HSE06 hybrid DFT gives ScMn$_{2}$BiO$_{6}$ (R3, rhombohedral) a calculated band gap of 0.66 eV. DFT (PBE) gives a sheet of MoSSe (+1% biaxial strain in its plane) a calculated band gap of 1.34 eV. DFT (PBEsol) predicts that PtAg (P3m1, trigonal) has a formation energy of 0.00 eV per atom. RPBE gives GeSi$_{2}$ (P3m1, trigonal) (in the unit cell of SnSi$_{2}$) (remark: doubtful: the gap is so narrow that the bands may be crossed or inverted) a calculated band gap of 0.04 eV. SevenNet-l3i5 (machine-learned potential) gives BiNbLi$_{2}$O$_{6}$ (R$\bar{3}$, rhombohedral) a formation energy of -1.82 eV per atom. When CrCl3 (R-3) is measured, the ordered moment is 2.86 μB (for Cr, at 5.5 K, by neutron diffraction, on a single crystal). rVV10 predicts that rhombohedral CrCl3 (R-3) (-2.25% uniaxial strain along [11-20]) has a largest spin moment on one atom of 2.627 μB, an energy relative to the unstrained cell of 2.275 meV/atom and a uniaxial stress, positive in tension of -1.462 GPa. r2SCANh gives Be3MgS3Se (R3m) a calculated band gap of 2.46 eV. DFT (PBE) gives TiZr$_{3}$O$_{6}$Se$_{2}$ (Pm, monoclinic) (under 12 GPa pressure) a hole mass (harmonic mean over directions) of 0.541 m_e.